Simulation summary

Al2SeS (P-6m2, hexagonal) was studied in PBE+D3(BJ), where its elastic constant C13 equals 9.65 GPa, its elastic constant C33 equals 37.76 GPa, its elastic constant C44 equals 8.94 GPa and its Poisson's ratio (Hill average) equals 0.249.

titanium aluminide (TiAl) (R-3m, rhombohedral) was studied in SCAN, where its volume equals 16.6 Å³/atom.

In experiments on MgO (rocksalt, Fm-3m), the highest zone-centre phonon is 401 cm⁻¹ (powder, IR absorption). Within PBE, h-MgO (P63/mmc) (remark: without LO-TO splitting) is found to have a top optical phonon of 529 cm-1.

When unstrained CuGaO2 (R-3m) is measured, the density is 6.034 g/cm³ (X-ray). Within LDA, CuGaO2 (R3m) (-1.2% biaxial strain in the (10-10) plane) is found to have a lattice constant c of 15.16 Å, a density of 6.078 g/cm³, a mean distance to the nearest neighbour of 1.871 Å, a shortest distance from Ga to its first shell of neighbours of 1.824 Å and a longest distance from Ga to its first shell of neighbours of 1.937 Å.

GeSi3C3Sn (Pm) (+0.75% uniaxial strain along [001]) was studied in PW91, where its density of states within about 0.4 eV of the Fermi level equals 0.090 states/eV per atom.

Within PBE+D3(BJ), BaAgTeF (P4/nmm, tetragonal) is found to have a calculated band gap of 1.63 eV.

In experiments on Ga2Te5 (I4/m), the smallest direct gap is 1.36 eV (film, optical absorption corrected for scattering). Ga2Te5 (I4/m) was studied in HSE06, where its calculated smallest direct gap equals 1.352 eV.

Experiment gives unstrained SnS2 (berndtite C6, P-3m1) a = 3.639, c = 5.868 Å. berndtite (tin disulfide) (P-3m1, trigonal) (+1.6% biaxial strain in the (0001) plane) was studied in PBE+D3(BJ) (remark: doubtful), where its lattice constant c equals 5.712 Å and its strain normal to the (0001) plane equals -1.500 %.

In5Al3N8 (P3m1, trigonal) was studied in r2SCAN, where its mean electron mass equals 0.13 m_e.

Sr3ZrTi2O9 (P-3m1, trigonal) (+2.25% shear strain between [11-20] and [0001]) was studied in MACE-MPA-0+D3(BJ) (machine-learned potential), where its energy relative to the unstrained cell equals 2.209 meV/atom and its shear stress equals 2.454 GPa.

IrPt (C2/m, monoclinic) (at 8 GPa) was studied in PBE, where its density of states within about 0.2 eV of the Fermi level equals 1.256 states/eV per atom and its mean Fermi velocity equals 3.984 10⁵ m/s.

Ti3Ir3GeSi2 (P-6) (-1% biaxial strain in the (0001) plane) was studied in PBEsol, where its strain normal to the (0001) plane equals 0.888 %.

CaSnO3 (Pm-3m) (on the lattice of CaTiO3) was studied in PET-OMAD-S (machine-learned potential) (remark: without LO-TO splitting), where its top optical phonon equals 964 cm-1.

Within PET-OMat-S (machine-learned potential), MoRu (P-6m2, hexagonal) is found to have an energy relative to the P-3m1 structure of -58.89 meV/atom.

GeSn2N4 (P21/m) (+3% uniaxial strain along [001], other dimensions held) was studied in PBEsol, where its calculated band gap equals 0.29 eV.

Nb3VO8 (Cmmm, orthorhombic) was studied in optB88-vdW (remark: not the ground state), where its density of states within about 0.4 eV of the Fermi level equals 0.492 states/eV per atom, its spin polarisation near the Fermi level equals 28.28 % and its largest spin moment on one atom equals 1.960 μB.

Within PBEsol, InAl2Sb3 (P3m1) (+1% uniaxial strain along [0001]) is found to have a volume of 31.2 Å³/atom.

Within WC, BaSc2Si2 (P4mm, tetragonal) (remark: doubtful: it includes the strain energy of another functional's geometry) is found to have an energy of formation of -0.34 eV/atom.

Experimentally, unstrained RbI (rock salt, Fm-3m) has a static permittivity of 4.94. rubidium iodide (RbI) (Pm-3m, cubic) (on the lattice of KI) was studied in PBEsol, where its static permittivity equals 6.6.

Within PBE, NiCuAl2 (Cmmm, orthorhombic) is found to have a density of states within about 0.4 eV of the Fermi level of 0.320 states/eV per atom.

Within PBEsol, InGaNAs (Pm) (+1% uniaxial strain along [010], other dimensions held) is found to have a density of states within about 0.2 eV of the Fermi level of 0.102 states/eV per atom, an energy relative to the unstrained cell of 0.690 meV/atom and a uniaxial stress, positive in tension of 1.337 GPa.

Within SCC-DFTB (tight binding), 4H-Ag (P63/mmc) (+4.5% shear strain between [0001] and [11-20]) (remark: doubtful: the differences between the cells may be largely numerical noise or rounding) is found to have a density of states within about 0.2 eV of the Fermi level of 0.342 states/eV per atom.

CaHfCo5Ni5 (Cmm2, orthorhombic) (-3.6% uniaxial strain along [010]) was studied in PET-OMat-S (machine-learned potential), where its volume equals 13.0 Å³/atom.

MgZnSi2O6 (C2/c, monoclinic) (+1.5% shear strain between [100] and [010]) was studied in HSE06+D3(BJ) (remark: doubtful: the cell may not be fully relaxed), where its calculated band gap equals 5.97 eV.